[LAK] rhombohedral AlBN2 [R3m, rhombohedral]: calculated smallest direct gap = 4.905 eV
[HISS] rhombohedral Bi4SeTe5 [R-3m, rhombohedral]: calculated smallest direct gap = 0.833 eV
[HSE06] CaCdSn3O8 [Cm]: calculated smallest direct gap = 3.744 eV
[AM05] CsRbK2Au2Sb2 [Pm], -1.5% biaxial strain in the (001) plane, other dimensions held: calculated smallest direct gap = 1.054 eV
[PBEsol] tetragonal BaSr4Te5 [I4/mmm, tetragonal]: calculated smallest direct gap = 1.509 eV
[revM06] CdHgSeTe [P3m1]: calculated smallest direct gap = 1.574 eV
[GW (G0W0 from r2SCAN)] stannite CdCu2GeSe4 [I-42m, tetragonal], (001)-plane biaxial strain: -3.6%: calculated smallest direct gap = 0.368 eV [experiment: unstrained CdCu2GeSe4 (I-42m): band gap 1.14 eV (powder, external quantum efficiency edge)]
[GW (G0W0 from r2SCAN)] MgZnO2 [R3m]: calculated smallest direct gap = 3.714 eV [experiment: MgZnO2 (alloy, P63mc): band gap 4.5 eV (film)]
[LAK] rhombohedral GaInN2 [R-3m, rhombohedral]: calculated smallest direct gap = 1.480 eV [experiment: In0.5Ga0.5N (alloy, wurtzite, P63mc): band gap 1.75 eV (film, 295 K, optical absorption)]
[HSE06] CaTiF6 [Fm-3m]: calculated smallest direct gap = 7.048 eV
[r2SCAN] Pb5S2Se2Te [R3m], +1% uniaxial strain along [0001]: calculated smallest direct gap = 0.756 eV
[HSE06] monoclinic AgInO8Te2 [C2/m, monoclinic], +3% equibiaxial strain in (001), other strain components zero: calculated smallest direct gap = 2.130 eV, energy relative to the unstrained cell = 9.951 meV/atom, mean in-plane stress, positive in tension = 2.910 GPa
[r2SCAN] BaZnAsH [P3m1]: calculated smallest direct gap = 1.565 eV
[HSE06] orthorhombic K2Li4PSb [Pmm2, orthorhombic]: calculated smallest direct gap = 1.320 eV
[B3PW91] trigonal Br6CsLiRbRh [P3m1, trigonal]: calculated smallest direct gap = 3.317 eV
[PBEsol] monoclinic Re2S2Se4W [Cm, monoclinic] (remark: doubtful: the gap is so narrow that the bands may be crossed or inverted): calculated smallest direct gap = 0.380 eV
[r2SCAN+SOC] trigonal HgSe4Zn3 [P3m1, trigonal], using the HgZn3S4 cell parameters: calculated smallest direct gap = 0.998 eV
[SCAN0] tetragonal C2Sr [I4/mmm, tetragonal], (001)-plane biaxial strain: -4.5%: calculated smallest direct gap = 4.461 eV
[TASK] rhombohedral Al2Ga2N5Sc [R3m, rhombohedral]: calculated smallest direct gap = 3.807 eV
[QSGW] 1T-SnSe2 [P-3m1], +2.25% uniaxial strain along [1-100]: calculated smallest direct gap = 1.883 eV [experiment: unstrained SnSe2 (CdI2 type (C6), P-3m1): smallest direct gap 1.62 eV (direct transition, optical absorption)]
[HSE06] orthorhombic Cu2SnTe3 [Imm2, orthorhombic], (010)-plane biaxial strain: +2% (remark: doubtful): calculated smallest direct gap = 0.258 eV
[CAM-B3LYP] zinc-blende BeTe: calculated smallest direct gap = 7.304 eV [experiment: smallest direct gap 4.2 eV]
[r2SCAN] rhombohedral CO3Sr [R3m, rhombohedral], -0.75% [0001] uniaxial strain: calculated smallest direct gap = 5.331 eV
[vdW-DF-cx] 3R-WS2 [R3m], +4.5% shear strain between [11-20] and [0001]: calculated smallest direct gap = 1.931 eV [experiment: unstrained WS2 (3R, R3m): smallest direct gap 2.06 eV (77 K, A exciton transition energy, exciton binding not added)]